DFT results

## Rh5Ga2As in Pbam
r²SCAN results
calculated electronic band gap: 0.00 eV

## KBiSe2 in R-3m
r2SCAN+rVV10 results
calculated lowest direct bandgap: 1.79 eV
experiment: KBiSe2 (alloy, Fm-3m): band gap = 0.84 eV (diffuse reflectance)

## Ba2BiCl in R-3m
r2SCAN+rVV10 results
net spin moment: 0.00 μ_B/atom

## monoclinic AgIn2S3I in Cm, No. 8
r2SCAN+rVV10 results
formation energy from the elements: -0.59 eV per atom